Calculated properties

AcNa₂S₄Y (space group P2/m, No. 10) | DFT-PBEsol (remark: without LO-TO splitting) | highest zone-center phonon: 269 cm⁻¹
trigonal BaSi₂ (space group P3̄m1, No. 164) | vdW-DF-C09 | volume: 25.1 Å³ per atom; vs experiment: volume 25.20 Å³/atom (diffraction)